DFT results

Calculations on TiVO4 in Pmn21 with PBE yield a max. atomic spin moment ms of 0.963 μ_B and a relative total energy (I-4m2 phase taken as zero) of -1.97 meV/atom.

With PET-OMat-S (machine-learned potential), we obtain for L1₂-ordered Pt3Ag (+1.5% biaxial strain in the (110) plane) a volume of 16.2 Å³/atom. In the lab, unstrained Pt3Ag (Pm-3m) shows a volume of 14.83 Å³/atom (diffraction).

With PBE, we obtain for cubic PbTiO3 in Pm-3m a volume of 12.5 Å³/atom. When PbTiO3 (P4mm) is measured, the volume is 12.62 Å³/atom (298 K, diffraction).

With r2SCAN, we obtain for SnGeSb4Se8 in Cm (-3% biaxial strain in the (010) plane) a volume of 27.7 Å³/atom.

Calculations on Ta2ReMoP4 in Pmm2 with PBEsol yield a heat of formation of -0.73 eV atom⁻¹.

Calculations on Sc3In2N5 in I4/mmm (+1.5% biaxial strain in the (001) plane, other dimensions held) with PBE yield a mean distance to the closest neighbouring atom of 2.262 Å, a minimum first-shell coordination distance d_min of N of 2.200 Å and a longest center-to-vertex distance in the N coordination polyhedron of 2.383 Å.

With SevenNet-l3i5 (machine-learned potential), we obtain for BaSr2Hf3O9 in P4/mmm (remark: without LO-TO splitting) a highest Γ-point phonon frequency of 758 cm⁻¹.

With BLYP, we obtain for Zn2Ag3In3 in P-6m2 (remark: doubtful: it relaxed to a cell whose proportions differ from the given one's by over 8%) a volume of 23.0 Å³/atom.

With PBE, we obtain for ZrTi4N5 in R-3m a volume of 10.1 Å³/atom.

Calculations on trigonal tellurium (+1.2% uniaxial strain along [1-100]) with MACE-MPA-0+D3(BJ) (machine-learned potential) (remark: doubtful: it relaxed to a cell whose proportions differ from the given one's by over 8%) yield a lowest optical phonon frequency at Γ (imaginary shown as negative) of 67.87 cm⁻¹.

Calculations on Mg2HfZrO6 in P4/mmm with PBE yield a density of 5.010 g cm⁻³, a mean distance to the closest neighbouring atom of 2.213 Å, a cell parameter a of 4.095 Å, a cell length c of 8.191 Å and a ⟨dNN⟩ (Mg site, 12-fold coordination) of 2.896 Å.

With PBEsol, we obtain for Mg3Hg3Zn2Se8 in Cmm2 (remark: without LO-TO splitting) a highest Γ-point phonon frequency of 302 cm⁻¹.

With MS2, we obtain for a free-standing 2D crystal of hafnium disulfide (+3% biaxial strain in its plane) a calculated direct band gap of 2.349 eV.

With r2SCAN+rVV10, we obtain for Sn2SeTe in P21/m (on the lattice of Ge2SeTe) a mean distance to the closest neighbouring atom of 2.800 Å and a ⟨dNN⟩ (Sn site, 3-fold coordination) of 2.826 Å.

Calculations on Sc4In3N7 in R-3m (R-3m order with 14% unlike pairs) with PET-OMAD-S (machine-learned potential) yield an arithmetic mean of the Voigt and Reuss shear moduli of 124.1 GPa, a Young's modulus (Voigt–Reuss–Hill average) of 306.0 GPa, a C11 of 376.1 GPa, a C12 of 105.4 GPa, a C13 of 96.74 GPa and a C33 of 368.4 GPa.

Calculations on W4S7Se in P3m1 (+0.5% biaxial strain in the (0001) plane) with PET-MAD-S 1.6+D3(BJ) (machine-learned potential) yield an E_strain of 0.880 meV/atom and an average in-plane stress (tensile positive) of 1.550 GPa.

With SevenNet-0+D3(BJ) (machine-learned potential), we obtain for Be2SnSiN4 in Aem2 a heat of formation of -0.84 eV atom⁻¹.

Calculations on Ni2GaSb in Pmn21 (+3.6% biaxial strain in the (001) plane) with r2SCAN yield a mean density of states in a window of roughly ±0.2 eV centred on EF of 0.316 states/eV per atom.

Calculations on TiSi2C3 in I-4m2 (-1% biaxial strain in the (001) plane) with HSEsol yield a calculated electronic band gap of 1.54 eV.

With GW (G₀W₀@PBE), we obtain for Ge3SiO8 in R-3 (+1.6% uniaxial strain along [1-100]) a calculated direct band gap of 2.942 eV.

Calculations on TaW3O8 in Pmmm (-1.5% biaxial strain in the (100) plane) with PET-OMAD-S (machine-learned potential) yield an E_strain of 8.471 meV/atom and an average in-plane stress (tensile positive) of -7.948 GPa.

With GFN1-xTB (tight binding), we obtain for InGa4AlN6 in Cm a bulk modulus B0 of 94 GPa.

With PET-OMat-S (machine-learned potential), we obtain for Li4NbO4 in I4/m (+2% biaxial strain in the (001) plane) a volume of 11.2 Å³/atom.

With r2SCAN, we obtain for HfTi3N2 in Pmn21 a mean density of states in a window of roughly ±0.4 eV centred on EF of 0.465 states/eV per atom.

With r2SCAN, we obtain for orthorhombic zinc tin nitride in Pna21 a density of 6.517 g cm⁻³, a mean distance to the closest neighbouring atom of 2.051 Å, a cell parameter a of 5.854 Å, a b-axis length of 6.738 Å, a cell length c of 5.480 Å and a min. NN distance for Sn of 2.061 Å. Experiment gives ZnSnN2 (Pna21) a = 5.954 Å (film, synchrotron XRD, on the paper's own axes).

With PBEsol+SOC, we obtain for Na3Bi in Fm-3m a lowest optical phonon frequency at Γ (imaginary shown as negative) of 75.22 cm⁻¹.

Calculations on Ta2VC2Si in I4mm (on the lattice of Ta2NbC2Si) with PBEsol yield a mean distance to the closest neighbouring atom of 2.202 Å and a ⟨dNN⟩ (V site, 5-fold coordination) of 2.152 Å.

With MACE-MPA-0 (machine-learned potential), we obtain for LuIn3 in Pm-3m a vL (polycrystal) of 3.250 km/s, a polycrystalline shear wave velocity of 1.801 km/s and a θD from the mean sound velocity of 206.3 K. Measurements on LuIn3 (Pm-3m) find a Debye temperature of 151 K (AuCu3 type, single crystal, Bloch-Grüneisen fit to resistivity).

With r2SCAN, we obtain for aluminum nitride in Fm-3m (+1% biaxial strain in the (111) plane) an E_strain of 3.877 meV/atom and an average in-plane stress (tensile positive) of 7.427 GPa.

Calculations on Ga2TeSe in P3m1 with HSE06@PBE yield a calculated direct band gap of 0.978 eV. Measurements on GaTe0.5Se0.5 (alloy, monoclinic, C2/m) find a band gap of 1.8 eV (nanostructure, photoluminescence).

With r2SCAN, we obtain for Zr5CN4 in R-3m (remark: doubtful: it includes the strain energy of another functional's geometry) a heat of formation of -1.83 eV atom⁻¹.

With LDA, we obtain for Hf2IrNi in P4/mmm (remark: doubtful: it includes the strain energy of another functional's geometry) a heat of formation of -0.65 eV atom⁻¹.